DFT results

Crystal, Space group, System, Method, Remark, Calculated band gap [eV], experiment
Zr2MoC2N, P-3m1, -, OFR2, -, 0.00, -
ordered In0.5Al0.5As0.25Sb0.75, Pmm2, at the lattice parameters of In2Ga2AsSb3, HSE12s+SOC, -, 0.82, -
Ca2TaN3, C2/c, -, HSE06, -, 2.27, -
ordered Y3Al0.5Ga0.5N, Fm-3m, sheared by +4.5% between the [110] and [001] axes, TM, -, 0.00, -
Co3Pt, Pm-3m, -, HSE06, -, 0.00, -
K3Ta2NbO9, P-3m1, -, GW (G₀W₀@HSE06), -, 3.48, -
Cd2AsBr, I-42d, -, HSE06, -, 1.35, -
BaIrPdO6, P312, -1.6% (0001) biaxial strain, HSE06, -, 1.55, -
VMoN, P4/nmm, at the lattice parameters of TaMoN, r2SCAN, -, 0.00, -
ScNbO4, C2/m, -, HSE06, -, 4.81, "ScNbO4 (monoclinic wolframite-type, P2/c): band gap 4.8 eV (powder, UV-vis diffuse reflectance)"
LaBiAl2O6, R3, +3% (0001) biaxial strain, PBEsol, -, 3.01, -
AgLi2LaP2, P-3m1, uniaxial [0001] strain of +3%, r2SCAN, -, 0.67, -
LiIrGa2, Fm-3m, -, r2SCAN, -, 0.00, "band gap 0 eV (a metal, no gap)"
Ag5Sn, R32, -, HSE12s, -, 0.00, -
KLi6BiO6, R-3m, -, HSE03, -, 2.95, -
CsLiMnTe2, I-4m2, -, LC-ωPBE, not the ground state, 6.56, -